* β-SeO2 (space group Pmc21), Cd substituting for Se (site 1 of 2), 1 in 16: r2SCAN+D3(BJ)-ATM calculated largest gap near E_F 3.110 eV, calculated gap between the highest occupied and lowest unoccupied levels 3.110 eV
* monoclinic Y5Ga3 (space group #12), V_Y× (site 3 of 4), calculated in a cell of 32 atoms: BEEF-vdW density of electronic states g(E) within roughly 0.4 eV on either side of the Fermi level 1.041 states/eV per atom
* trigonal Sr3Fe2CoO9 (space group #164), Ca_Sr (site 2 of 2), 1 of 9 replaced: r²SCAN (remark: doubtful) density of electronic states g(E) within roughly 0.4 eV on either side of the Fermi level 0.242 states/eV per atom
* monoclinic MgGaAs (space group #5), (1 0 0) surface, 11.1 Å thick layer: r²SCAN IP 4.40 eV
* KPO2F2 (space group Pnma), As substituting for P, 1 in 4: PBEsol energy of substitution 3.94 eV
* tetragonal Ti3MoWRh (space group #139): PET-OMat-S (machine-learned potential) K_0 179 GPa
* monoclinic Sc5SbSe5 (space group #12): r²SCAN shortest nearest-neighbor distance 2.684 angstrom
* tetragonal TaFe2Ni9 (space group #123): r²SCAN density of electronic states g(E) within roughly 0.4 eV on either side of the Fermi level 0.554 states/eV per atom, spin polarization P close to the Fermi level -50.38 %, largest local spin magnetic moment μ_spin 3.316 μB
* HfVS2Se2, two-dimensional (2D) nanosheet: HSE06 density of electronic states g(E) within roughly 0.4 eV on either side of the Fermi level 0.150 states/eV per atom, spin polarization P close to the Fermi level 48.43 %, largest local spin magnetic moment μ_spin 1.418 μB
* orthorhombic Sn3ZnO4 (space group #38), two-dimensional (2D) nanosheet, thickness 1 layer: r2SCAN+D3(BJ) calculated lowest direct band-gap energy E_dir 2.990 eV
* tetragonal Mg2AuAg (space group #123): r²SCAN length of lattice vector a 4.627 angstrom, unit-cell edge length c 3.306 angstrom
* orthorhombic ScMnRh6 (space group #47), V_Sc×, calculated in a cell of 32 atoms: r²SCAN average outward relaxation of the first-neighbor shell around the defect -0.086 angstrom, maximum host-atom displacement 0.103 angstrom
* tetragonal Ni7GeSb2P2 (space group #139): r²SCAN density of electronic states g(E) within roughly 0.4 eV on either side of the Fermi level 0.419 states/eV per atom
* tetragonal ordered Hg0.5Zn0.5Se (space group #122), (1 1 0) surface, 10.4 Å thick layer: PBEsol E_vac − E_CBM 4.54 eV
* tetragonal Li2HgSiSe4 (space group #121), (1 0 0) surface, 5.7 Å thick layer: r²SCAN calculated lowest direct band-gap energy E_dir 1.688 eV
* trigonal Mg6IrPd2 (space group #164): SCAN+rVV10 density of electronic states g(E) within roughly 0.2 eV on either side of the Fermi level 0.326 states/eV per atom
* orthorhombic YAgHfS4 (space group #74), Ag_Y×, calculated in a cell of 28 atoms: r²SCAN average outward relaxation of the first-neighbor shell around the defect -0.076 angstrom, maximum host-atom displacement 0.193 angstrom
* cubic TiVMoPt (space group #216), (1 1 0) surface, 6.5 Å thick layer: MS0 work function φ 4.62 eV
* β-BiTaO4: DD-PBE0 calculated largest gap near E_F 4.450 eV, calculated gap between the highest occupied and lowest unoccupied levels 4.450 eV [expt.: band gap 3.06 eV (powder, UV-vis diffuse reflectance)]
* CrCo4 (space group I4/m), (110) surface, 7.7 Å film: PBEsol (remark: doubtful) density of electronic states g(E) within roughly 0.2 eV on either side of the Fermi level 1.684 states/eV per atom, spin polarization P close to the Fermi level -31.58 %, largest local spin magnetic moment μ_spin 1.584 μB
* monoclinic V2Se3 (space group #12), two-dimensional (2D) nanosheet, 2 monolayers: SOGGA calculated band-gap energy 0.00 eV
* VPd3 (space group Pm-3m), Y substituting for Pd, 1 in 24: HSE06 largest local spin magnetic moment μ_spin 2.035 μB
* monoclinic Cd3ZnSeTe3 (space group #6), V_Cd× (next to 1 Se and 3 Te), calculated in a cell of 32 atoms: PBEsol average outward relaxation of the first-neighbor shell around the defect -0.294 angstrom, maximum host-atom displacement 0.406 angstrom
* trigonal TiRuP (space group #157), Te_P (next to 6 Ru and 3 Ti), 1 of 9 replaced: LDA density of electronic states g(E) within roughly 0.4 eV on either side of the Fermi level 0.697 states/eV per atom
* CoAsS (space group Pca21), (010) surface, 5.5 Å film: PBEsol calculated band-gap energy 0.20 eV [expt.: bulk CoAsS (cobaltite, Pca21): band gap 0.75 eV (298 K)]
* tetragonal CaMnSb2 (space group #129), (1 0 0) surface, 6.4 Å thick layer: HSE06 (remark: not the ground state) calculated band-gap energy 0.00 eV
* trigonal ordered GaP0.75Sb0.25 (space group #156), P_i×, calculated in a cell of 32 atoms: r²SCAN maximum host-atom displacement 1.980 angstrom
* trigonal ZrNbAlC (space group #164): PBEsol density of electronic states g(E) within roughly 0.4 eV on either side of the Fermi level 0.388 states/eV per atom
* monoclinic HfSnS2Se2 (space group #10): SOGGA density of electronic states g(E) within roughly 0.4 eV on either side of the Fermi level 0.251 states/eV per atom
* pyrite-type IrO2, P_O, 1 of 16 replaced: r2SCAN+rVV10 (remark: doubtful: it includes the strain energy of another functional's geometry) energy of substitution 1.79 eV
* cubic K2TaSnO6 (space group #225), Sb_Sn, 1 of 4 replaced: HSE06 energy of substitution -1.93 eV
* rhombohedral MgCd3SeTe3 (space group #160), V_Te× (site 3 of 3), 32-site supercell, all Δμ = 0 relative to the elemental phases: HSE06 (remark: doubtful: it includes the strain energy of another functional's geometry) E_form 3.03 eV